{"formula": "N", "sg": "C2221", "case": "at 2 GPa", "xc": "r2SCAN+D3(BJ)", "computed bandgap energy [eV]": 7.46, "expt.": "N2 (Pa-3): optical gap 8.5 eV (film, 6 K, VUV absorption)"}
{"formula": "MnWF6", "sg": "R-3, rhombohedral", "xc": "PBEsol", "remark": "doubtful", "V/N [Å³/atom]": 15.6}
{"formula": "VW2", "sg": "I4/mmm", "case": "+4.5% shear strain between [001] and [110]", "xc": "MACE-MPA-0 (machine-learned potential)", "remark": "without LO-TO splitting", "top zone-centre optical mode [1/cm]": 284}
{"formula": "InGa2Al3Sb6", "sg": "Pmm2", "xc": "PET-OMAD-S (machine-learned potential)", "remark": "without LO-TO splitting", "top zone-centre optical mode [1/cm]": 324}
{"formula": "Ir2CoNi", "sg": "C2/m, monoclinic", "case": "+1.5% uniaxial strain parallel to [100]", "xc": "MACE-MPA-0 (machine-learned potential)", "remark": "without LO-TO splitting", "top zone-centre optical mode [1/cm]": 214}
{"formula": "OsSbS", "sg": "P21/c, monoclinic", "xc": "PBEsol", "Debye temperature from elastic wave velocities [K]": 398.7}
{"formula": "ZrTi2Pd3Zn6", "sg": "Imm2, orthorhombic", "xc": "r2SCAN", "lattice parameter a [Å]": 4.385, "b [Å]": 13.14, "unit-cell parameter c [Å]": 6.253, "volumetric mass density [g/cm3]": 8.278, "average nearest-neighbour interatomic distance [Å]": 2.644}
{"formula": "CaRh2O6", "sg": "P-31m, trigonal", "xc": "r2SCAN", "DOS spin polarization near EF [%]": -96.93, "maximum local spin moment [μ_B]": 0.905}
{"formula": "awaruite (Ni3Fe)", "case": "uniaxially strained by -3% along [110], zero transverse strain", "xc": "EAM (force field)", "lowest Γ-point phonon frequency excluding acoustic modes (imaginary reported as negative) [1/cm]": 213.0}
{"formula": "ordered Cd0.5Hg0.5S0.5Se0.5", "sg": "Pmm2, orthorhombic", "xc": "HSE06", "computed direct gap Eg,dir [eV]": 0.859}
{"formula": "NiPdIn4", "sg": "P4/mmm, tetragonal", "xc": "PBEsol", "V/N [Å³/atom]": 20.3}
{"formula": "TiCoSi", "sg": "P4/nmm, tetragonal", "xc": "PBEsol", "density of states N(E) averaged over approximately EF ± 0.2 eV [states/eV per atom]": 0.824, "GH [GPa]": 96.81, "VRH Young's modulus [GPa]": 247.1, "elastic stiffness constant C11 [GPa]": 273.0, "elastic stiffness constant C12 [GPa]": 158.1, "elastic stiffness constant C13 [GPa]": 109.3}
{"formula": "InSbSSe2", "sg": "P3m1, trigonal", "xc": "r2SCAN+D3(BJ)", "lowest Γ-point phonon frequency excluding acoustic modes (imaginary reported as negative) [1/cm]": 41.34}
{"formula": "Y2ZrN3", "sg": "P-3m1, trigonal", "case": "pressurized to 16 GPa", "xc": "r2SCAN+D3(BJ)", "V/N [Å³/atom]": 12.6}
{"formula": "Cu2SnS3", "sg": "Cc, monoclinic", "case": "uniaxially strained by +1% along [001], zero transverse strain", "xc": "MACE-MPA-0+D3(BJ) (machine-learned potential)", "remark": "without LO-TO splitting", "top zone-centre optical mode [1/cm]": 345}
{"formula": "ReTiB2", "sg": "Amm2, orthorhombic", "xc": "HSE06", "density of states N(E) averaged over approximately EF ± 0.2 eV [states/eV per atom]": 0.323, "mean Fermi velocity ⟨vF⟩ [10⁵ m/s]": 5.944, "GH [GPa]": 223.4, "VRH Young's modulus [GPa]": 543.6, "isotropic Poisson ratio (VRH)": 0.217, "longitudinal sound velocity vl (polycrystalline) [km/s]": 7.560}
{"formula": "SnGeSb2S5", "sg": "R3m, rhombohedral", "xc": "r2SCAN+rVV10", "E_f [eV/atom]": -0.31}
{"formula": "MgHg2Zn2Se5", "sg": "I-4m2", "xc": "r2SCAN+rVV10", "V/N [Å³/atom]": 25.6}
{"formula": "ordered Ga0.8Al0.2P0.4Sb0.6", "sg": "R3m, rhombohedral", "case": "keeping the Ga4AlP2As3 lattice", "xc": "r2SCAN", "average nearest-neighbour interatomic distance [Å]": 2.365, "mean Sb-site bond distance (CN = 4) [Å]": 2.483}
{"formula": "In2Br5Cl", "sg": "P1", "xc": "r2SCAN+D4", "V/N [Å³/atom]": 31.0}
{"formula": "CsLiTa2O6", "sg": "Pmm2", "xc": "r2SCAN", "computed bandgap energy [eV]": 2.72}
{"formula": "ordered Ba0.75Ca0.25", "sg": "Pmm2, orthorhombic", "xc": "HSE06", "computed bandgap energy [eV]": 0.00}
{"formula": "Mg3Pt3Ge", "sg": "R-3m, rhombohedral", "xc": "PBEsol", "lowest Γ-point phonon frequency excluding acoustic modes (imaginary reported as negative) [1/cm]": -38.88}
{"formula": "AuRh3", "sg": "P-6m2, hexagonal", "case": "keeping the IrRh3 lattice", "xc": "r2SCAN", "density of states N(E) averaged over approximately EF ± 0.2 eV [states/eV per atom]": 1.525, "mean Fermi velocity ⟨vF⟩ [10⁵ m/s]": 3.161, "Drude ħω_p (rms average over x, y and z) [eV]": 6.406, "ωp (basal plane) [eV]": 6.586, "Drude plasma frequency for light polarized along c [eV]": 6.030, "bulk resistivity × MFP, directional mean [10⁻¹⁶ Ω m²]": 4.924}
{"formula": "YNiAg", "sg": "Cmcm, orthorhombic", "xc": "HSE06", "computed bandgap energy [eV]": 0.00}
{"formula": "Zr6C5", "sg": "C2/m, monoclinic", "xc": "MACE-MPA-0 (machine-learned potential)", "remark": "without LO-TO splitting", "top zone-centre optical mode [1/cm]": 629}
{"formula": "ordered Ta1.5Nb2.5Al0.5Ga0.5Ge", "sg": "P1, triclinic", "xc": "PBEsol", "density of states N(E) averaged over approximately EF ± 0.4 eV [states/eV per atom]": 0.670, "GH [GPa]": 109.7, "VRH Young's modulus [GPa]": 276.9, "largest normal-mode wavenumber at the simulation cell's Brillouin-zone center [1/cm]": 408.6, "mixing enthalpy with respect to P422 Ta8AlGaGe2 and P422 Nb8AlGaGe2 [meV per atom]": -1.26, "isotropic Poisson ratio (VRH)": 0.262}
{"formula": "thortveitite (Sc2Si2O7)", "xc": "PBEsol", "computed bandgap energy [eV]": 4.39}
{"formula": "SrCaAu2Al2", "sg": "P-3m1", "xc": "BEEF-vdW", "V/N [Å³/atom]": 24.4}
{"formula": "K2Na2GeO4", "sg": "C2/m, monoclinic", "xc": "r2SCAN50", "computed bandgap energy [eV]": 5.25}
{"formula": "SrHfAs2O8", "sg": "P-3m1, trigonal", "xc": "PET-OMat-S (machine-learned potential)", "remark": "without LO-TO splitting", "top zone-centre optical mode [1/cm]": 962}
{"formula": "Sr4Ti3O10", "sg": "I4/mmm", "case": "-0.8% biaxial strain in the (110) plane", "xc": "PBEsol", "computed bandgap energy [eV]": 1.86, "expt.": "Sr4Ti3O10 (I4/mmm): band gap 3.39 eV (film, 49.3 nm, in the basal plane, ellipsometry and reflectivity)"}